We ran SevenNet-l3i5 (machine-learned potential) on Cs2TaBr2I4 (C2/m) and found that its VRH shear modulus G is 3.30 GPa, its Young's modulus (Voigt–Reuss–Hill average) is 8.72 GPa, its elastic stiffness coefficient c11 is 12.69 GPa, its elastic stiffness coefficient c12 is 4.77 GPa, its elastic stiffness coefficient c13 is 6.81 GPa and its elastic stiffness coefficient c33 is 11.88 GPa. When Ag2HgSnS3Te (Cm) is calculated with PBEsol, the VRH shear modulus G is 14.25 GPa, the Young's modulus (Voigt–Reuss–Hill average) is 39.09 GPa, the polycrystalline Poisson's ratio ν (Hill average) is 0.372, the polycrystalline P-wave velocity is 3.381 km s⁻¹, the transverse elastic wave velocity in the polycrystal is 1.527 km s⁻¹ and the elastic Debye temperature θ_D is 173.6 K. When Ca2Pd3RhGe2P2 (C2) is calculated with MACE-MPA-0 (machine-learned potential), the VRH shear modulus G is 32.06 GPa, the Young's modulus (Voigt–Reuss–Hill average) is 85.81 GPa, the highest phonon frequency at q = 0 for the cell used in the calculation is 259.7 cm-1, the ΔH_mix relative to CaRh2GeP (I4mm) and CaPd2GeP (I4mm) is 19.66 meV atom⁻¹, the polycrystalline Poisson's ratio ν (Hill average) is 0.338 and the polycrystalline P-wave velocity is 4.448 km s⁻¹. We ran PET-OMAD-S (machine-learned potential) on the Nb-W compound Nb6W (C2/m) and found that its VRH shear modulus G is 31.74 GPa, its Young's modulus (Voigt–Reuss–Hill average) is 89.37 GPa, its highest phonon frequency at q = 0 for the cell used in the calculation is 210.4 cm-1, its polycrystalline Poisson's ratio ν (Hill average) is 0.408, its polycrystalline P-wave velocity is 4.480 km s⁻¹ and its transverse elastic wave velocity in the polycrystal is 1.765 km s⁻¹. When Cd3Se2S (F222) is calculated with PET-OMat-S (machine-learned potential), the VRH shear modulus G is 15.94 GPa, the Young's modulus (Voigt–Reuss–Hill average) is 42.97 GPa, the polycrystalline Poisson's ratio ν (Hill average) is 0.348, the polycrystalline P-wave velocity is 3.658 km s⁻¹, the transverse elastic wave velocity in the polycrystal is 1.768 km s⁻¹ and the elastic Debye temperature θ_D is 193.4 K. We ran PET-OMat-S (machine-learned potential) on the Mg-Sc-Hf-Fe compound MgScHfFe (P4mm) and found that its VRH shear modulus G is 24.96 GPa, its Young's modulus (Voigt–Reuss–Hill average) is 65.93 GPa, its elastic stiffness coefficient c11 is 146.6 GPa, its elastic stiffness coefficient c12 is 25.93 GPa, its elastic stiffness coefficient c13 is 59.74 GPa and its elastic stiffness coefficient c33 is 53.49 GPa. When AgAlSiTe2Se2 (C2) is calculated with MACE-MPA-0 (machine-learned potential), the VRH shear modulus G is 15.89 GPa, the Young's modulus (Voigt–Reuss–Hill average) is 40.91 GPa, the highest phonon frequency at q = 0 for the cell used in the calculation is 357.6 cm-1, the ΔH_mix relative to AgAlSiTe4 (I-4) and AgAlSiSe4 (I-4) is 7.636 meV atom⁻¹, the polycrystalline Poisson's ratio ν (Hill average) is 0.287 and the polycrystalline P-wave velocity is 3.344 km s⁻¹. We ran MACE-MPA-0 (machine-learned potential) on the titanium niobium tungsten nitride Ti3Nb2W2N7 (P3m1) and found that its VRH shear modulus G is 151.3 GPa, its Young's modulus (Voigt–Reuss–Hill average) is 397.4 GPa, its elastic stiffness coefficient c11 is 624.0 GPa, its elastic stiffness coefficient c12 is 236.1 GPa, its elastic stiffness coefficient c13 is 198.3 GPa and its elastic stiffness coefficient c33 is 682.4 GPa. When ordered ZrPtSn0.5Si0.5 (R3m) is calculated with MACE-MPA-0 (machine-learned potential), the VRH shear modulus G is 56.04 GPa, the Young's modulus (Voigt–Reuss–Hill average) is 150.0 GPa, the elastic stiffness coefficient c11 is 231.2 GPa, the elastic stiffness coefficient c12 is 119.6 GPa, the elastic stiffness coefficient c13 is 112.3 GPa and the elastic stiffness coefficient c33 is 244.9 GPa. When K4ZnCdPbSn (Cm) is calculated with PBEsol, the VRH shear modulus G is 8.31 GPa, the Young's modulus (Voigt–Reuss–Hill average) is 21.02 GPa, the highest phonon frequency at q = 0 for the cell used in the calculation is 204.3 cm-1, the ΔH_mix relative to K4Zn2PbSn (Amm2) and K4Cd2PbSn (Amm2) is 1.283 meV atom⁻¹, the polycrystalline Poisson's ratio ν (Hill average) is 0.265 and the polycrystalline P-wave velocity is 2.608 km s⁻¹. We ran EAM (force field) on the Fe-Co-Pt compound FeCoPt2 (Cm) and found that its VRH shear modulus G is 57.37 GPa, its Young's modulus (Voigt–Reuss–Hill average) is 158.5 GPa, its polycrystalline Poisson's ratio ν (Hill average) is 0.381, its polycrystalline P-wave velocity is 4.269 km s⁻¹, its transverse elastic wave velocity in the polycrystal is 1.870 km s⁻¹ and its elastic Debye temperature θ_D is 268.9 K. We ran MACE-MPA-0 (machine-learned potential) on the calcium iron cobalt carbide CaFeCoC2 (I-4m2) and found that its VRH shear modulus G is 65.80 GPa, its Young's modulus (Voigt–Reuss–Hill average) is 164.2 GPa, its elastic stiffness coefficient c11 is 261.4 GPa, its elastic stiffness coefficient c12 is 58.27 GPa, its elastic stiffness coefficient c13 is 62.06 GPa and its elastic stiffness coefficient c33 is 134.1 GPa. When MgZnGeO4 (Imma) is calculated with SevenNet-l3i5 (machine-learned potential), the VRH shear modulus G is 75.57 GPa, the Young's modulus (Voigt–Reuss–Hill average) is 196.1 GPa, the highest phonon frequency at q = 0 for the cell used in the calculation is 700.9 cm-1, the ΔH_mix relative to Mg2GeO4 (Fd-3m) and Zn2GeO4 (Fd-3m) is -2.303 meV atom⁻¹, the polycrystalline Poisson's ratio ν (Hill average) is 0.297 and the polycrystalline P-wave velocity is 7.196 km s⁻¹. We ran EAM (force field) on Co2Pt3Cu7 (Cmmm) and found that its VRH shear modulus G is 52.28 GPa, its Young's modulus (Voigt–Reuss–Hill average) is 141.8 GPa, its highest phonon frequency at q = 0 for the cell used in the calculation is 273.8 cm-1, its ΔH_mix relative to Co5Cu7 (Cmmm) and Pt5Cu7 (Cmmm) is -29.45 meV atom⁻¹, its polycrystalline Poisson's ratio ν (Hill average) is 0.356 and its polycrystalline P-wave velocity is 4.187 km s⁻¹. When Tl2WBr6 (I4/m) is calculated with PET-OMAD-S (machine-learned potential), the VRH shear modulus G is 5.36 GPa, the Young's modulus (Voigt–Reuss–Hill average) is 14.64 GPa, the elastic stiffness coefficient c11 is 30.82 GPa, the elastic stiffness coefficient c12 is 9.20 GPa, the elastic stiffness coefficient c13 is 14.26 GPa and the elastic stiffness coefficient c33 is 24.73 GPa. When cubic diamond (carbon) is calculated with PET-OMAD-S (machine-learned potential), the VRH shear modulus G is 471.1 GPa, the Young's modulus (Voigt–Reuss–Hill average) is 1031 GPa, the elastic stiffness coefficient c11 is 960.4 GPa, the elastic stiffness coefficient c12 is 155.8 GPa, the elastic stiffness coefficient c44 is 523.4 GPa and the polycrystalline Poisson's ratio ν (Hill average) is 0.095. Experimentally, it has a shear modulus of 535.7 GPa (diamond, isotropic polycrystal average), a Young's modulus of 1140 GPa (single crystal, GHz ultrasonic interferometry), a C11 of 1076.4 GPa (cubic, 298 K), a C12 of 125 GPa (cubic, single crystal), a C44 of 576 GPa (cubic, single crystal) and a Poisson's ratio of 0.07 (diamond, 298 K).